First-principles data

compound & symmetry & system & observed & method & remark & result \\
\hline
SnSi5Ge6 & Pm & P substituting for Ge (site 1 of 6), 1 in 12 & - & r2SCAN & - & lattice parameter a 6.911 Å; cell length b 3.982 Å; lattice constant c 9.678 Å; doped-site bond distance d$_{avg}$, averaged over the 4 nearest neighbours 2.381 Å; change in average atomic volume -0.945 % \\
Mo$_{2}$S$_{3}$Se & P3m1 & Bi$_{\mathrm{Se}}$, on 1 of 4 sublattice sites & - & LDA & doubtful & net μ$_{spin}$ per cell 0.000 Bohr magnetons; largest on-site spin moment 0.000 Bohr magnetons \\
indium phosphide (InP) & - & (110)-cut slab, around 8 Å in thickness & - & PBE & - & EA 3.89 eV \\
Mo$_{3}$WNb$_{2}$ & Cmm2 & (010) face, 6.8 Å thick film & - & PET-OMat-S (machine-learned potential) & - & surface energy 2.66 J/m2 \\
PtSnSe$_{4}$ & P$\bar{3}$m1 & Cr$_{\mathrm{Sn}}$, on 1 of 4 sublattice sites & - & rev-vdW-DF2 & - & substitution energy E$_{sub}$ -0.46 eV \\
Ga$_{2}$TeS & - & atomically thin sheet & - & PBE & - & mean 2D Young's modulus 60.74 N/m \\
BiSbSe$_{3}$ & R3m & atomically thin sheet, number of layers: 2 & - & PBE+D3(BJ) & - & theoretical E$_{gap}$ 0.37 eV \\
Si2N2O & Cmc21 & (010) surface, 5.5 Å film & - & PBE & - & IP 6.36 eV \\
Al$_{4}$As$_{3}$P & P$\bar{4}$3m & - & - & PBE & doubtful: it includes the strain energy of another functional's geometry & ΔE$_{mix}$ vs. F$\bar{4}$3m AlAs and F$\bar{4}$3m AlP 5.644 meV atom⁻¹ \\
PdSn & Pnma & (010) surface, 6.0 Å film & - & PBE & - & vacuum work function 4.24 eV \\
AlCu$_{2}$N$_{2}$I & I$\bar{4}$m2 & (100) face, 7.6 Å thick film & - & PBE & - & density of states within about 0.2 eV of the Fermi energy 0.650 states/eV per atom \\
Ge$_{2}$Si$_{3}$ & C2/m & - & - & GFN1-xTB (tight binding) & - & theoretical widest band gap in the vicinity of the Fermi level 0.342 eV; theoretical energy gap between occupied and unoccupied states 0.342 eV \\
In$_{4}$TeSe$_{2}$S & P3m1 & neutral S$_{\mathrm{Te}}$, relative to the pure elements, supercell of 32 atoms & - & MACE-MPA-0 (machine-learned potential) & doubtful: it includes the strain energy of another functional's geometry & defect formation enthalpy ΔH$_{f}$ -0.71 eV \\
MoSSe & - & atomically thin sheet & - & HSE06@PBE & - & theoretical E$_{gap}$ 2.21 eV \\
Ga$_{4}$SeS$_{3}$ & Cm & atomically thin sheet, number of layers: 2 & - & rev-vdW-DF2 & doubtful & EA 4.24 eV \\
PdCo & C2/m & (001) face, 17.5 Å thick film & - & MACE-MPA-0 (machine-learned potential) & - & surface energy 1.70 J/m2 \\
PbGe$_{2}$Si$_{3}$C$_{6}$ & P31m & - & - & PBE & - & mean atomic volume 12.3 Å³ per atom \\
HgPt$_{5}$P & P4/mmm & Au$_{\mathrm{Pt}}$ (12-fold site), on 1 of 20 sublattice sites & - & r2SCAN+SOC & - & density of states within about 0.4 eV of the Fermi energy 0.389 states/eV per atom \\
CoW$_{2}$B$_{2}$ & Immm & (100) face, 9.5 Å thick film & - & PBEsol & - & vacuum work function 4.82 eV \\
Al2InGaO6 & P-3m1 & (10-10) surface, 8.2 Å film & - & HSE06@PBE & - & IP 7.22 eV \\
δ-tungsten mononitride & - & (11$\bar{2}$0) face, 4.3 Å thick film & WN (phase not stated): work function = 5 eV (capacitor top electrode material) & PBE & - & vacuum work function 4.39 eV \\
full-Heusler AlFe$_{2}$Nb & Fm$\bar{3}$m & neutral Nb$_{\mathrm{Al}}$, 32-atom supercell & - & PBE & doubtful: the moment doesn't fit the electron count, so bands are partly filled on this k-mesh & theoretical energy gap between occupied and unoccupied states 0.000 eV \\
lanthanum oxyiodide (LaOI) & P4/nmm & - & volume = 26.12 Å³/atom (diffraction) & LDA & - & mean atomic volume 24.6 Å³ per atom \\
copper thiophosphate (Cu$_{3}$PS$_{4}$) & Pmn2$_{1}$ & neutral S$_{\mathrm{Cu}}$ (site 2 of 2), relative to the pure elements, supercell of 32 atoms & - & PBE & - & defect formation enthalpy ΔH$_{f}$ 2.23 eV \\